crystal & space group & case & functional & volume [Å³/atom] & observed \\
\hline
zirconium germanate (ZrGeO4) & P4/nbm, tetragonal & -1% biaxial strain parallel to (001) & r2SCAN & 10 & unstrained ZrGeO4 (I41/a): volume = 10.41 Å³/atom (diffraction) \\
RhNiAgIn3 & Amm2, orthorhombic & -2% biaxial strain parallel to (001) & BEEF-vdW & 18 & - \\
Sc2In2SbTe3 & Imm2, orthorhombic & - & PBEsol & 28 & - \\
Fe2Ge4SeTe5 & C2/m & - & SevenNet-0 (machine-learned potential) & 23 & - \\